wurtzite CdSe (space group P6₃mc, no. 186) by PBE+D3(BJ) -> shear modulus (Hill average) 13.26 GPa, Young's modulus (Hill average) 36.58 GPa, elastic constant C11 68.49 GPa, elastic constant C12 43.93 GPa, elastic constant C13 36.96 GPa, elastic constant C33 79.92 GPa [experiment: shear modulus = 15.3 GPa, Young's modulus = 50 GPa, C11 = 74.1 GPa, C12 = 45.16 GPa (hexagonal, single crystal, 298 K), C13 = 39.3 GPa (at room temperature, on a single crystal), C33 = 84.5 GPa (wurtzite)]
AgFeHf₂O₆ (space group R3, no. 146) by PET-OMat-S (machine-learned potential) -> volume 12 Å³/atom
K₅SnAs₃ (space group P2₁/c, no. 14), +1% biaxial strain in the (001) plane by PBEsol -> electron effective mass 0.13 m_e
InAuS3 (space group Cc), -1.5% biaxial strain in the (001) plane by PBEsol -> electron effective mass 0.68 m_e